Computed values

Formula; Symmetry; System; experiment; Theory; Remark; Calculated E_g [eV]
LaSc2N3; P-3m1; -; -; MS2; doubtful: so small a gap may close between the k-points; 0.06
orthorhombic Pb2AsI; Amm2, orthorhombic; at 1 gigapascals; -; DFT-LDA; -; 0.00
Y2HfTiO7; Cm; -; -; HSE06 hybrid DFT; -; 5.95
monoclinic CdHgZn2S4; Cm, monoclinic; -; -; DFT (PBEsol); -; 0.80
tetragonal B5P2As2Sb; I-4m2, tetragonal; -; -; SCAN; -; 0.54
SnC; P63mc; -; -; DFT (PBEsol); -; 0.89
MnI2; P-3m1; at 8 GPa; MnI2 (P-3m1): band gap = 4.4 eV (film, 1 layer, scanning tunnelling microscopy and spectroscopy); rev-vdW-DF2; "not the ground state; doubtful: the gap is so narrow that the bands may be crossed or inverted"; 0.11
LiMn2Te4; Fd-3m; spins alternating (001) planes; -; DFT (PBE); -; 0.00
TiTaVSi6; P2; -3% biaxial strain in the (001) plane; -; SCAN; -; 0.00
trigonal NbMoS2Se2; P3m1, trigonal; biaxially strained by +1.6% in the (0001) plane, cell otherwise fixed; -; DFT (PBE); -; 0.00
GeBiInTe4; -; atomically thin sheet; -; r2SCAN meta-GGA; -; 0.00
monoclinic Sc2AlGa3P6; Cm, monoclinic; at 1.5 gigapascals; -; DFT (PBE); -; 0.00